- AuGaZr (space group F-43m, #216), uniaxial [001] strain of +1.5%: HSE06 hybrid DFT calculated direct band gap 0.949 eV
- NbO6Rb2Ta (space group Cm, #8), at the lattice parameters of K2TaNbO6: r2SCAN meta-GGA calculated direct band gap 2.600 eV
- Cs2I4S (space group I4/mmm, #139): HISS calculated direct band gap 3.121 eV, modulus of rigidity (Hill average) 3.95 GPa, Young's modulus E in the Hill approximation 9.96 GPa, elastic modulus C11 10.46 GPa, elastic modulus C12 3.87 GPa, elastic modulus C13 5.39 GPa
- CdHg2S4Zn (space group Cm, #8): DD-r2SCANH calculated direct band gap 1.490 eV
- Al2NP (space group R3m, #160), (0001)-plane biaxial strain: -2.4%: SCAN0 calculated direct band gap 0.927 eV
- CdZnGe2Sb4 (space group I-4): HSE06 hybrid DFT calculated direct band gap 0.242 eV
- Cd3LiO4Rb (space group Cm, #8): DD-r2SCANH calculated direct band gap 2.876 eV
- AgBiF4 (space group I41/amd), +2.4% biaxial strain in the (001) plane, other dimensions held: CAM-B3LYP calculated direct band gap 8.212 eV, strain energy 8.701 meV per atom, half-trace of the in-plane stress tensor (compression negative) 3.562 GPa
- AuBiS2 (space group R-3m, #166), (0001)-plane biaxial strain: -1.5%: QSGW calculated direct band gap 2.787 eV
- B3P2Sb (space group P3m1, #156), (0001)-plane biaxial strain: -0.5%: PBE0 calculated direct band gap 3.109 eV
- M'-yttrium tantalate, +1.5% [010]/[100] shear strain: r2SCAN meta-GGA calculated direct band gap 4.961 eV; vs lab value: unstrained YTaO4 (C2/c): band gap 5.0 eV (transmittance)
- monoclinic zirconium oxide (space group P21/c, #14): DFT (PBEsol) calculated direct band gap 3.641 eV; vs lab value: smallest direct gap 5.3 eV (monoclinic, electron energy loss spectroscopy)
- AsBeK (space group P-6m2, #187), at the lattice parameters of KBeP: DFT (PBEsol) calculated direct band gap 0.941 eV
- MgCdSi2P4 (space group I-4), +2.4% biaxial strain in the (001) plane: TASK calculated direct band gap 2.030 eV
- In2GeI4 (space group C2/m), on the lattice of In2SnI4: HSE06 hybrid DFT calculated direct band gap 2.236 eV
- Ga4P4SZn (space group R3m, #160): optB86b-vdW+U calculated direct band gap 1.532 eV
- AlInN2 (space group P3m1, #156): LDA (VWN) calculated direct band gap 0.995 eV; vs lab value: Al0.5In0.5N (alloy, wurtzite, P63mc): optical gap 2.56 eV (film, sputtered on sapphire, degenerate n-type 10^20-10^21 cm-3, Burstein-Moss shifted)
- SrMg2Ti2O7 (space group Imm2): HSE06 hybrid DFT calculated direct band gap 4.566 eV
- nitrogen (space group Cmcm, #63), uniaxial [010] strain of +3%: HSE06+D3 calculated direct band gap 9.653 eV, strain energy -0.053 meV per atom, uniaxial stress (tension positive) 0.137 GPa; vs lab value: N2 (Pa-3): optical gap 8.5 eV (film, 6 K, VUV absorption)
- wurtzite ZnS (space group P63mc), -4.5% uniaxial strain along [1-100]: M05-2X calculated direct band gap 5.699 eV; vs lab value: unstrained ZnS (P63mc): band gap 3.87 eV
- MgGa4As4Se (space group R3m): r2SCAN meta-GGA calculated direct band gap 0.773 eV
- Be2Cd2HgTe5 (space group R3m, #160): vdW-DF-cx calculated direct band gap 0.626 eV
- CdMg5O6 (space group P2/m, #10), at the lattice parameters of Mg5ZnO6: HSE06 hybrid DFT calculated direct band gap 5.161 eV
- C2N4Si (space group Pn-3m, #224), external pressure of 1 GPa: HSE06 hybrid DFT calculated direct band gap 5.578 eV
- AlIn3GeO8 (space group Cm): optPBE-vdW calculated direct band gap 1.639 eV
- Hg2Mg3Te5 (space group R3m, #160): HSEsol calculated direct band gap 1.180 eV
- CdPbSe2 (space group R-3m, #166): GLLB-SC calculated direct band gap 1.351 eV
- GeSi9 (space group Imm2, #44): r2SCAN0 calculated direct band gap 2.144 eV
- tetragonal strontium dicarbide, (001)-plane biaxial strain: -3%: HSE06 hybrid DFT calculated direct band gap 3.635 eV, strain energy 13.75 meV per atom, half-trace of the in-plane stress tensor (compression negative) -4.084 GPa
- Cd4S6SeZn3 (space group R3m, #160), (0001)-plane biaxial strain: -0.5%: DFT (PBEsol) calculated direct band gap 0.652 eV
- As2Ge2Te5 (space group P-3m1, #164), uniaxial [11-20] strain of -0.75%: SCAN calculated direct band gap 0.365 eV
- CaBe2PAs (space group I4mm), on the lattice of SrBe2PAs: MN12-SX calculated direct band gap 1.505 eV